Compound & Symmetry & Functional & Remark & Heat of formation [eV atom⁻¹] & observed \\
\hline
sulvanite (Cu$_3$S$_4$V) & - & GGA-PBEsol & - & -0.6 & - \\
C$_5$Hf$_3$W$_3$ & Cm & GGA-PBEsol & - & -0.5 & - \\
SnPb5O8 & P42212 & optB86b-vdW & doubtful: it includes the strain energy of another functional's geometry & -1.4 & - \\
O$_6$SnSr$_2$Ti & Fm-3m & GGA-PBE & - & -2.7 & - \\
GST & Cm & SevenNet-l3i5 (machine-learned potential) & - & -0.1 & Ge2Sb2Te5 (layered tetradymite-like, P-3m1): formation enthalpy = -96.16 kJ/mol (298 K, silver-saturated, extrapolated from 455-505 K, EMF of galvanic cells) \\
Co$_4$Ge$_3$Si & R3 & r²SCAN & - & -0.1 & - \\
1T-tantalum disulfide & - & PBE+D3(BJ) & - & -1.2 & TaS2 (P63/mmc): formation enthalpy = -1.223 eV/atom (powder, Kubaschewski's thermochemical tables) \\
Co2Si-type dinickel germanide & - & LDA & doubtful: it includes the strain energy of another functional's geometry & -0.3 & formation enthalpy = -26.3 kcal/mol (298 K) \\
Al$_4$N$_3$P & P-43m & PET-OMat-S (machine-learned potential) & - & -1.0 & - \\
CaH$_6$OsSr & F-43m & MACE-MPA-0+D3(BJ) (machine-learned potential) & - & -0.7 & - \\
Cs$_2$I$_6$PbSn & Pmn2$_1$ & PET-OMat-S (machine-learned potential) & - & -1.1 & - \\
Ba$_2$Br$_3$Fe$_4$P$_3$ & Amm2 & LDA & doubtful: it includes the strain energy of another functional's geometry & -0.7 & - \\